BeCuSn2As4 (space group I-42m) | DFT-HSE06 | calculated band-gap energy: 0.0 eV
SrMgO2 (space group P3121) | DFT-HSE06 | calculated band-gap energy: 4.8 eV
monoclinic Cd4SSe3 (space group No. 6), (001) in-plane biaxial strain of -1.6% | GW (G0W0@HSE06) | calculated band-gap energy: 1.8 eV
monoclinic TiMoNbC3 (space group No. 5) | DFT-PBEsol (remark: doubtful: it relaxed to a cell whose proportions differ from the given one's by over 8%) | calculated band-gap energy: 0.0 eV
SiO2 (space group I-4) | MN12-SX | calculated band-gap energy: 7.2 eV; vs measured: SiO2 (quartz, P3121): band gap = 9.0 eV (approximate)
cubic LiNi2Sb (space group No. 225) | LDA (VWN) | calculated band-gap energy: 0.0 eV
LiZrPdIn (space group F-43m) | PBE0 | calculated band-gap energy: 1.4 eV
SAt (space group P-1) | rVV10 | calculated band-gap energy: 0.9 eV
orthorhombic MnAlF5 (space group No. 71), (100) in-plane biaxial strain of +2.4% | DFT-HSE06 | calculated band-gap energy: 5.9 eV
Ag2AuTlTiO4 (space group P-42m) | DFT-PBEsol | calculated band-gap energy: 0.3 eV
rhombohedral GeNH6F (space group No. 160) | DFT (LDA) | calculated band-gap energy: 4.4 eV
trigonal Na2ThAs2 (space group No. 164), at the lattice parameters of Na2ThP2 | DFT-HSE06 | calculated band-gap energy: 1.8 eV
half-Heusler HfPdSn | revM11 | calculated band-gap energy: 4.2 eV
tetragonal Y4AgCd (space group No. 123), at the lattice parameters of Y4AgIn | DFT (LDA) | calculated band-gap energy: 0.0 eV
monoclinic PbCd2Se2S (space group No. 8) | DFT (LDA) | calculated band-gap energy: 1.5 eV
tetragonal SrZn4Si3 (space group No. 123), at the lattice parameters of CaZn4Si3 | LDA (VWN) | calculated band-gap energy: 0.0 eV
Ag2CdSnSe2S2 (space group Pm) | OFR2 | calculated band-gap energy: 0.0 eV
rhombohedral GeSb2Se4 (space group No. 166), 0.5 GPa | OFR2 | calculated band-gap energy: 0.2 eV
cubic MgZrIrIn (space group No. 216) | DFT-HSE06 | calculated band-gap energy: 1.1 eV
La2InFeO6 (space group R-3) | DFT-HSE06 (remark: not the ground state) | calculated band-gap energy: 3.4 eV
Au2CdSnS3Se (space group Cm), on the lattice of Ag2CdSnS3Se | WC | calculated band-gap energy: 0.2 eV
hexagonal zinc telluride (space group No. 186), (11-20) in-plane biaxial strain of +3% | DD-RSH-CAM | calculated band-gap energy: 2.0 eV; vs measured: ZnTe (P63mc): band gap = 2.3 eV (nanostructure, micro-photoluminescence of single nanowires at room temperature)
rhombohedral CuInAl3GaO8 (space group No. 160) | mBEEF (remark: doubtful: the gap is so narrow that the bands may be crossed or inverted) | calculated band-gap energy: 0.1 eV
ZrTiBr8 (space group P2) | HSE06+D3 | calculated band-gap energy: 3.1 eV
Ga2S2Se (space group Imm2) | DFT-HSE06 | calculated band-gap energy: 1.7 eV
monoclinic As2SeSBr2 (space group No. 6) | HSE06+D3 | calculated band-gap energy: 1.7 eV
rhombohedral Ta2Mn3Be (space group No. 166) | DFT-HSE06 | calculated band-gap energy: 0.0 eV
Pd2In3 (space group P-3m1) | HISS | calculated band-gap energy: 0.0 eV
rhombohedral ScIn3GaN5 (space group No. 160), -2.25% biaxial strain in (0001), no Poisson relaxation | HISS | calculated band-gap energy: 2.3 eV
8H-zinc(II) sulfide (space group No. 186) | optPBE-vdW | calculated band-gap energy: 2.0 eV; vs measured: band gap = 3.83 eV (8H)
tetragonal AuAlS2 (space group No. 140) | LAK | calculated band-gap energy: 0.0 eV
hexagonal MgZnSi (space group No. 189) | DFT-PBEsol | calculated band-gap energy: 0.0 eV